DFT results

Task: estimate the HSE06@PBE result for CdZnSe₂(112̄0) (space group R3m) (10.3 Å thick film).
Answer: electron affinity (EA) 3.91 eV

In experiments on LiInTe2 (I-42d), the band gap is 1.46 eV (chalcopyrite).
Task: estimate the HSE06@PBE result for chalcopyrite LiInTe₂ (space group I4̄2d).
Answer: theoretical energy gap 2.06 eV

Q: What does LDA give for Zn₂SSe(112̄0) (space group R3m) (7.9 Å thick film)?
A: The surface energy is 0.64 J m-2.

Task: estimate the PBEsol result for Sc3InAlN5 (space group I4mm).
Answer: theoretical energy gap 0.30 eV

Q: What does MACE-MPA-0 (machine-learned potential) give for a Bi_Sb⁰ center in a sheet of BiSbTe₃ (20-atom supercell, referenced to the pure elements)?
A: The formation energy E_f is -0.29 eV.

Task: estimate the PBE result for B₄AlSb₃As₂ (space group Imm2).
Answer: V/N 18.5 Å3/atom

Q: What does PET-OMat-S (machine-learned potential) give for a nanosheet of MoW₃Te₈?
A: The E_f is -0.14 eV/atom.

In experiments on TiSi2 (Fddd), the work function is 3.95 eV.
Task: estimate the PBEsol result for C54 TiSi₂(100) (space group Fddd) (6.0 Å thick film).
Answer: workfunction 4.02 eV

Q: What does HSEsol give for a sheet of Mo3WS8?
A: The electron affinity (EA) is 4.16 eV.

Q: What does optB86b-vdW give for GeSi₂N₄ (space group Pm) (remark: doubtful: it includes the strain energy of another functional's geometry)?
A: The E_f is -0.84 eV/atom.

Experiment gives InTe (Fm-3m) a volume of 29.22 Å³/atom (diffraction).
Task: estimate the PBE+D3(BJ) result for InTe (space group R3m).
Answer: V/N 35.2 Å3/atom

Experimentally, HfTiO4 (orthorhombic, Pbcn) has an optical gap of 3.42 eV (film, annealed, indirect allowed transition, XPS Hf:Ti 0.38:0.62, optical absorption).
Q: What does PBE give for HfTiO4 (space group P21/m)?
A: The theoretical largest E_g near the Fermi energy is 2.878 eV and the theoretical electronic gap between occupied and empty levels is 2.878 eV.